DFT results

With HISS, we obtain for Zn2AgLa (space group F-43m) a volume of 21.6 Å³/atom.
With r²SCAN, we obtain for ZrBi2SrO6 (space group R3) (remark: without LO-TO splitting) a top optical phonon of 619 cm-1.
Calculations on R-Nb2O5 with M06-HF yield a theoretical band gap of 10.71 eV. Experiment gives Nb2O5 (phase not stated) a band gap of 3.4 eV (n-type).
Calculations on Zr4TiZn (space group P4/mmm) with r²SCAN yield a density of states within about 0.2 eV of the Fermi level of 1.223 states/eV per atom.
With SCAN+rVV10, we obtain for TiTe2 (space group I4/mmm) a volume of 25.1 Å³/atom. Experimentally, TiTe2 (P-3m1) has a volume of 26.76 Å³/atom (diffraction).
With N12, we obtain for SnGePAs (space group R3m) a volume of 24.1 Å³/atom.
With OFR2, we obtain for AuGePSe (space group R3m) a theoretical band gap of 0.00 eV.
With r²SCAN, we obtain for Sc4PSe3 (space group Pm-3m) (+2% biaxial strain in the (111) plane) a lattice constant a of 5.461 Å, a density of 4.570 g/cm³, a mean distance to the nearest neighbour of 2.730 Å, a shortest distance from Se to its first shell of neighbours of 2.730 Å, a longest distance from Se to its first shell of neighbours of 2.730 Å and a strain normal to the (111) plane of -1.720 %.
Calculations on Pb2AuNi (space group P-3m1) (-1.2% biaxial strain in the (10-10) plane) with GGA-PBEsol yield a density of states within about 0.2 eV of the Fermi level of 0.552 states/eV per atom, a mean Fermi velocity of 6.966 10⁵ m/s, an energy relative to the unstrained cell of 2.497 meV/atom and a mean in-plane stress, positive in tension of -1.529 GPa.
Calculations on YLiSSe (space group R3m) with GGA-PBEsol (remark: without LO-TO splitting) yield a top optical phonon of 292 cm-1.
With LDA+SOC, we obtain for TaFeNiAl (space group F-43m) (on the lattice of TaFeIrAl) a net moment of 0.00 μB/atom.
Calculations on Al3In2As3P2 (space group Imm2) (at 6 GPa) with GGA-PBEsol yield a theoretical band gap of 1.03 eV.
Calculations on Cd5MgS4Se2 (space group P-3m1) with PET-OMAD-S (machine-learned potential) yield a shear modulus (Hill average) of 34.95 GPa, a Young's modulus (Hill average) of 90.51 GPa, an elastic constant C11 of 117.7 GPa, an elastic constant C12 of 48.74 GPa, an elastic constant C13 of 53.26 GPa and an elastic constant C33 of 116.7 GPa.
Calculations on LuTiNO2 (space group I212121) with HSE yield an energy of formation of -2.81 eV/atom.
With GGA-PBEsol, we obtain for CsAgF2 (space group R-3m) (on the lattice of RbAgF2) (remark: without LO-TO splitting) a top optical phonon of 533 cm-1.
Calculations on TaLiNa2S4 (space group P-42m) (-1% uniaxial strain along [100]) with PET-OMat-S+D3(BJ) (machine-learned potential) yield a volume of 33.7 Å³/atom.
Calculations on InKO2 (space group P6_3/mmc) with optPBE-vdW yield a volume of 15.1 Å³/atom.
Calculations on ordered Mo0.5W0.5Ni4 (space group P4/m) with PET-OMAD-S (machine-learned potential) yield a shear modulus (Hill average) of 95.12 GPa, a Young's modulus (Hill average) of 251.4 GPa, a highest zone-centre vibration of the computed cell of 270.2 cm⁻¹, an energy of mixing from MoNi4 and WNi4 in the I4/m structure of 0.252 meV/atom, a Poisson's ratio (Hill average) of 0.322 and a longitudinal speed of sound in a polycrystal of 5.722 km/s.
Calculations on TiAg4Te3S (space group Cm) with PET-OMat-S (machine-learned potential) yield a volume of 28.1 Å³/atom.
With HSE, we obtain for Sn2Be2PAs3 (space group C2) (+3% biaxial strain in the (001) plane) a lowest optical phonon at the zone centre (negative if imaginary) of 91.06 cm⁻¹.
Calculations on TaLuBa2O6 (space group Fm-3m) with HISS+SOC (remark: without LO-TO splitting) yield a top optical phonon of 862 cm-1.
With optB88-vdW, we obtain for CaLiP (space group P-62m) a theoretical smallest direct gap of 1.420 eV.
Calculations on SnLi2Na2O4 (space group C2/m) with PBEsol+D3(BJ) yield a theoretical smallest direct gap of 2.239 eV.
With SCAN, we obtain for RuMoVTi (space group F-43m) an energy of formation of -0.43 eV/atom.
With optB88-vdW, we obtain for ZrSeTe (space group P-3m1) (remark: without LO-TO splitting) a top optical phonon of 235 cm-1.
Calculations on Bi2SrBaO2S3 (space group Cm) with LAK (remark: doubtful: it includes the strain energy of another functional's geometry) yield an energy of formation of -1.74 eV/atom.
With v2-sregTM, we obtain for TlRuBa2O6 (space group Fm-3m) (on the lattice of Ba2RuAlO6) a largest spin moment on one atom of 1.920 μB.
With GGA-PBEsol, we obtain for CdLi2SiTe4 (space group I-42m) a shear modulus (Hill average) of 10.40 GPa, a Young's modulus (Hill average) of 27.94 GPa, an elastic constant C11 of 43.33 GPa, an elastic constant C12 of 29.41 GPa and an elastic constant C13 of 22.59 GPa.
Calculations on CrB-type TaB with r²SCAN yield a density of states within about 0.2 eV of the Fermi level of 0.202 states/eV per atom, a mean Fermi velocity of 6.761 10⁵ m/s, a Drude plasma energy (mean over directions) of 5.130 eV and a resistivity times mean free path, ρλ (mean over directions) of 14.50 10⁻¹⁶ Ω m².
With rev-vdW-DF2, we obtain for ScSn2TaO6 (space group Amm2) (remark: doubtful: it includes the strain energy of another functional's geometry) an energy of formation of -2.53 eV/atom.
With HSE, we obtain for RhLiF4 (space group Cmmm) (+2.4% uniaxial strain along [010]) a theoretical band gap of 3.70 eV.
Calculations on 1T-NbTe2 with rev-vdW-DF2 yield a theoretical band gap of 0.00 eV. When NbTe2 (C2/m) is measured, the band gap is 0 eV (a metal, no gap).